DFT results

- Sr2Cu3Ge (R-3m): HISS near-Fermi-level density of states (DOS, window half-width ≈ 0.2 eV) 0.386 states/eV per atom
- Pb4SnSe2Te3 (R3m): LDA (remark: doubtful: it includes the strain energy of another functional's geometry) ΔHf -0.37 eV/atom
- scandium vanadate (ScVO4) (P2/c): PBEsol atomic volume 10.0 Å³ per atom [experimental value: ScVO4 (I41/amd): volume 11.79 Å³/atom (296 K, diffraction)]
- Cd5SSeTe3 (R3m): Stillinger-Weber (force field) bulk modulus B 48 GPa
- SrLiBi (P63/mmc): optB88-vdW elastic Debye temperature θD 229.9 K
- PdNb2S4TeSe (Cm): HSE06+D3(BJ) near-Fermi-level density of states (DOS, window half-width ≈ 0.4 eV) 0.123 states/eV per atom, ΔE_mix vs. C2/m PdNb2S4Se2 and C2/m PdNb2S4Te2 -0.159 meV atom⁻¹
- Ca2NiPtGa (Imm2): HSE06 bulk modulus B 68 GPa
- 4H-tin disulfide, +5.4% shear strain between [0001] and [1-100]: HLE17 calculated energy band gap 1.82 eV [experimental value: unstrained SnS2 (4-layer polytype, P63mc): band gap 2.22 eV (optical absorption)]
- YZn2Ga2 (I4/mmm): PBEsol stiffness matrix element C33 135.9 GPa, stiffness matrix element C44 51.14 GPa, direction-averaged Drude plasma frequency 5.277 eV, in-plane Drude plasma frequency 5.767 eV, Drude plasma energy ħω_p along the c axis 4.124 eV, orientationally averaged ρλ figure of merit 16.11 10⁻¹⁶ Ω m²
- Ti3In (I4/mmm): PBEsol e-ph resistivity at room temperature (I ∥ ab) 29.83 uOhm cm, phonon contribution to the c-axis resistivity at room temperature 105.2 uOhm cm, EPC constant λ 0.328, electron mean free path at room temperature 4.028 nm
- H3SBr (R3m), -3% uniaxial strain along [1-100]: PBEsol+D4 lowest zone-centre optic mode frequency (negative when imaginary) 124.4 1/cm
- InGa2P2Sb (Imm2), -2.25% uniaxial strain along [010], other dimensions held: PET-OMAD-S (machine-learned potential) lowest zone-centre optic mode frequency (negative when imaginary) 48.05 1/cm